r²SCAN run on Pd3Te4 (C2/m), B_i center finished: binding energy of one added B atom = -2.16 eV, volume that one added B atom takes up = 13.2 Å³, change of the cell's net moment with one B atom added = 0.00 μB
r²SCAN run on Cu2CdGeTe2S2 (100) (C2) (remark: may be polar) finished: surface energy = 0.77 J/m²
r²SCAN run on CoRu3 (10-10) (P6_3/mmc) finished: work function = 4.85 eV
r²SCAN+U+rVV10 run on Li3CrV2O6 (C2/m) finished: shear modulus = 84 GPa, Young's modulus = 209 GPa
PBEsol+DMFT at 600 K, paramagnetic run on Mn4Ta2O9 (P-3c1), double counting: following, kelvin: 600 finished: paramagnet's gap by DMFT = 3.3 eV, paramagnet's largest lasting local moment along one axis by DMFT = 4.84 μB, largest instantaneous local moment along one axis by DMFT = 4.85 μB; vs experiment: Mn4Ta2O9 (P-3c1): band gap = 3.5 eV (powder, UV-vis diffuse reflectance)
r²SCAN+rVV10 run on Sc4InS6 (Cmcm) finished: elongation of the equilibrium shape = 1.03, flatness of the equilibrium shape = 1.132, share of the equilibrium shape on its main form of face = 29 %, mean surface energy of the equilibrium shape = 0.65 J/m², formation energy of a 5 nm particle = -1.797 eV per atom, sphericity of the equilibrium shape = 0.89
rev-vdW-DF2 run on YGaI (P-3m1) finished: volume = 28.5 Å³ per atom
HSE run on Ag2VO2(PO4) (C2/m) finished: electronic permittivity = 3.86, lowest optical vibration at Γ = 10 cm⁻¹, highest vibration at Γ, with the longitudinal shift = 1121 cm⁻¹
r²SCAN+rVV10 run on In4SnSe8 (R3m) finished: bulk modulus = 48 GPa
r²SCAN+D4 run on BiS2 (C2/m) finished: formation energy = -0.36 eV per atom
r²SCAN run on Ir2VSn (112) (I4/mmm) (remark: on (112), O next to V, H to Ir and V) finished: barrier to splitting adsorbed H2O in r2SCAN = 0.58 eV, transition-state energy for splitting H2O in r2SCAN = -0.169 eV
r²SCAN run on HfZr5N3 (010) (Cmmm) (remark: on (010), with the saddle 1.11 eV below the gas) finished: barrier to splitting gaseous H2O in r2SCAN = 0.00 eV
the study of a defect (r²SCAN+rVV10, against HSE06's band edges) run on cinnabar (HgS) (P3221), Si on S's site finished: defect's formation energy in mid-gap, under the growth that favours it = 3.02 eV
r²SCAN run on La2MgVO6 (R-3), He_i center finished: change of the cell's net moment with one He atom added = 0.00 μB
r²SCAN+rVV10 run on Sr2BiFeS5 (Pnma) finished: magnetic moment = 0.00 μB per atom
GGA-PBEsol run on ZrBeSi (20-23) (P6_3/mmc) finished: surface energy = 2.37 J/m²
r²SCAN run on ZrGe11N16 (10-1) (Pm) (remark: may be polar) finished: surface energy = 1.84 J/m²
HSE06, of the electrons alone, at long wavelengths run on BaLa7Mg5Nb3O24 (P1) finished: birefringence = 0.051, refractive index = 2.067
DFT-LDA run on Hf2Al3C4 (P6_3/mmc) finished: calculated band gap = 0.00 eV
r²SCAN+rVV10 run on hexagonal GeSb4Te7 (P-3m1), non-spin-polarized finished: formation energy = -0.12 eV per atom; vs experiment: GeSb4Te7 (layered tetradymite-like, P-3m1): formation enthalpy = -135.32 kJ/mol (298 K, silver-saturated, extrapolated from 455-505 K, EMF of galvanic cells)
r²SCAN+U run on BaVTeO6 (P-31c) finished: bulk modulus = 98 GPa
r²SCAN run on HfZnAl (100) (Imma) finished: surface energy = 1.91 J/m²
HSE06+D3 run on Ag3InGa2Se6 (I-4) finished: formation energy = -0.51 eV per atom
r²SCAN+rVV10 run on Y3AlO (Pm-3m) finished: volume = 20.8 Å³ per atom